Calculated properties

At the r2SCAN level, Ga2Cd2TlKRb4Se8 [P21] (temperature: 300) shows a lattice thermal conductivity in its best direction at 300 K by the Boltzmann equation in r2SCAN of 0.32 W/(m K), a mean lattice thermal conductivity with one isotope of each element at 300 K by the Boltzmann equation in r2SCAN of 0.25 W/(m K), a share of the heat-carrying phonons' scattering that is by four-phonon collisions at 300 K by the Boltzmann equation in r2SCAN of 18.7 %, a free path beyond which half of the heat is carried at 300 K by the Boltzmann equation in r2SCAN of 3.5 nm, a lattice thermal conductivity along a at 300 K by the Boltzmann equation in r2SCAN of 0.20 W/(m K) and a lattice thermal conductivity along b at 300 K by the Boltzmann equation in r2SCAN of 0.22 W/(m K). According to HSE06, SrLaAlO4 [P21/c] has a formation energy of -3.2 eV per atom. At the r2SCAN level, AlSiCN [Pmn21] shows a net magnetic moment of 0.0 μB per atom. At the r2SCAN+U level, nickel palladium oxide (NiPd3O6) [Pmc21] shows a density of 7.16 g/cm³, an energy above competing phases of 66 meV/atom and a states at Fermi level of 0.21 per eV per atom. At the r2SCAN level, the (012) facet of intermetallic Mn3Fe [Pmmm] shows a work function of 4.5 eV. At the r2SCAN level, the (01-18) facet of Ga2CaSi2As2 [R-3m] shows a surface energy of 1.0 J/m². According to r2SCAN, indium monosulfide [Pnma] has an electronic permittivity by r2SCAN of 6.78. Experimentally, LaCrO3 (Pnma) has a formation enthalpy of -1536 kJ/mol, or -3.184 eV/atom (298.15 K, from solid-state cell emf measured at 875-1175 K). According to r2SCAN, lanthanum chromite [Pnma] has a formation energy of -3.2 eV per atom. Experiment gives LiGaO2 (Pna21) a volume of 10.75 Å³/atom (diffraction). At the HSE06 level, LiGaO2 [Pna21] shows a volume of 11 Å³ per atom. According to Boltzmann equation in r2SCAN+rVV10, indium iridium sulfide (In7Ir9S24) [R3] has a ratio of the best direction's lattice thermal conductivity to the worst's at 300 K by the Boltzmann equation in r2SCAN of 1.45, a lattice thermal conductivity in its worst direction at 300 K by the Boltzmann equation in r2SCAN of 4.75 W/(m K), a mean width of the phonons, as a share of their frequency, at 300 K by the Boltzmann equation in r2SCAN of 0.80 % and a mean lattice thermal conductivity in r2SCAN with dispersion forces at 300 K of 6.2 W/(m K). According to r2SCAN+U with independent particles and r2SCAN+U's gap, at long wavelengths, GeV3O9 [Cc] has a long-wave birefringence by independent particles of 0.230 and a long-wave refractive index by independent particles of 2.41. According to r2SCAN, SrMg2(PO4)2 [P-3] has a density of 2.92 g/cm³, an energy above competing phases of 24 meV/atom and a cohesive energy of 5.59 eV/atom. According to G0W0 with spin-orbit coupling, Sr2TeF2 [I4/mmm] has a calculated band gap of 4.1 eV. According to r2SCAN, barium iron nickel phosphide (BaFe3NiP12) [R-3] has a formation energy of -0.5 eV per atom. Experimentally, NiP (Pbca) has a volume of 12.72 Å³/atom (diffraction). According to r2SCAN, at 300 K with vibrations, nickel monophosphide [Fm-3m] has a volume at 300 K with vibrations by r2SCAN of 16.02 Å³ per atom. According to r2SCAN, Be2PN3 [Cmc21] (temperature: 300) has a lattice thermal conductivity along c at 300 K by the Boltzmann equation in r2SCAN of 134.28 W/(m K). According to r2SCAN+rVV10, the (100) facet of barium hafnium tantalum oxide (Ba2HfTaO6) [Fm-3m] has a work function of 2.1 eV. At the r2SCAN+rVV10 level, the (010) facet of Sn3Te2Se [Cm] shows a surface energy of 0.4 J/m². At the r2SCAN level, magnesium cobaltite [Cmcm] shows a volume of 9 Å³ per atom. At the r2SCAN level, BaInNb2O6 [Fm-3m] shows a volume of 13 Å³ per atom. At the PBEsol level, the (001) facet of thorium nickel silicide (ThNi2Si2) [I4/mmm] (without spin polarization) shows a surface energy of 2.0 J/m². At the r2SCAN level, CsAsO3 [P-421c] shows a net magnetic moment of 0.0 μB per atom. According to r2SCAN+rVV10, PtTeSe [R3m] has a density of 8.97 g/cm³, an energy above competing phases of 41 meV/atom, a cohesive energy of 4.17 eV/atom and a states at Fermi level of 0.17 per eV per atom. At the PBEsol level, NiRuAl2 [P4/mmm] shows a resistivity at 300 K of 4 μΩ cm. According to r2SCAN, intermetallic Fe2Al [P-3m1] has a volume of 12 Å³ per atom. According to r2SCAN, K8Al2O7 [Pa-3] has a net magnetic moment of 0.0 μB per atom. According to r2SCAN, Ca2FeMo3O12 [I41/a] has a calculated band gap of 0.8 eV. At the r2SCAN level, the (102) facet of intermetallic CoZn2Al6 [I4/mmm] (without spin polarization) shows a surface energy of 1.2 J/m². According to r2SCAN, the (100) facet of Sc7Sb9S24 [P1] (remark: may be polar) has a surface energy of 0.5 J/m². According to an independent-particle absorption spectrum (r2SCAN, shifted to HSE06's gap), ThAgNTe [P4/nmm] (gap: HSE06, wavelength: 795, thickness: 500) has a calculated height of the onset of absorption above the band gap of 0.09 eV, a refractive index at 795 nm of 3.20 and a birefringence at 795 nm of 0.095. At the r2SCAN+rVV10 level, B2 HgCa shows a width of the hyperbolic range of photon energy of 0.00 eV, a chroma C* of 15, a lightness L* of 85, a redness a* of 2, a yellowness b* of 14 and a least plasma energy over polarisations of 6.76 eV. At the r2SCAN level, PdSi3P4 [Pmn21] shows a volume of 18 Å³ per atom.